Calculated properties

compound & space group & system & expt. & functional & remark & result \\
\hline
HgLaMg2P3 & P63/mmc & - & - & DFT-r2SCAN & - & lowest Γ-point phonon frequency excluding acoustic modes (imaginary reported as negative) 23.07 cm⁻¹ \\
BiF4K & P4/mmm & - & - & DFT-PBEsol & without LO-TO splitting & top zone-centre optical mode 364 cm⁻¹ \\
BrS4Sb2Sc & C2/m & - & - & DFT-HSE06 & - & volume per atom 25.2 Å3/atom \\
Ag2CuS4Si & I-4 & - & - & DFT-PBEsol & - & formation energy from the elements -0.36 eV per atom \\
La3SnO & Pm-3m & +1.6% biaxial strain in the (001) plane & - & DFT-HSE06 & - & computed band-gap energy 0.00 eV \\
Zr2ZnGa3 & R-3m & - & - & DFT-PBEsol & - & elastic modulus C33 254.8 GPa; elastic modulus C44 87.95 GPa; free-carrier plasma energy averaged over all directions 2.468 eV; in-plane Drude plasma frequency 2.536 eV; bare c-axis plasma frequency ωp,c 2.327 eV; product of resistivity and electron mean free path, averaged over directions 24.46 10⁻¹⁶ Ω m² \\
MgPt2Ta & P4/mmm & - & - & DFT-PBEsol & - & product of resistivity and electron mean free path, averaged over directions 11.79 10⁻¹⁶ Ω m²; basal-plane ρλ 12.19 10⁻¹⁶ Ω m²; ρλ product along [001] 11.07 10⁻¹⁶ Ω m²; Poisson's ratio (Hill) 0.271; polycrystalline longitudinal sound velocity 4.416 km s⁻¹; transverse elastic wave velocity in the polycrystal 2.475 km s⁻¹ \\
W3Mn & Fm-3m & - & - & DFT-r2SCAN & - & formation energy from the elements 0.16 eV per atom \\
Ga3InN4 & Pm & - & Ga3InN4 (alloy, P63mc): band gap = 2.55 eV (film, 105 nm, 295 K, optical transmission) & DFT-HSE06 & - & computed band-gap energy 2.19 eV \\
MoAs2 (molybdenum diarsenide) & C2/m & at 20 GPa & - & r2SCAN+rVV10 & - & density of states within about 0.2 eV of the Fermi energy 0.247 states/eV per atom \\
C3Cd3Se & P-6m2 & on the lattice of Ca3SeC3 & - & HISS & - & density of states within about 0.2 eV of the Fermi energy 0.258 states/eV per atom \\
Ti3TaIr2 & Cmmm & - & - & DFT-PBEsol & - & intrinsic resistivity at 300 K 19.4 micro-ohm cm \\
HfIr2TiY & I-4m2 & - & - & r2SCAN+D3(BJ)-ATM & - & volume per atom 20.3 Å3/atom \\
Mg3BN3 (magnesium boronitride) & P4/mmm & started as Pmmm & - & DFT-r2SCAN & - & energy relative to the P4/mmm phase 0.00 meV per atom \\
Ti4W & C2/m & on the lattice of WMo4 & - & HSE03 & - & density of states within about 0.2 eV of the Fermi energy 0.962 states/eV per atom \\
BaSiN2 & I-42d & - & - & DFT-PBEsol & - & me* 1.13 m₀ \\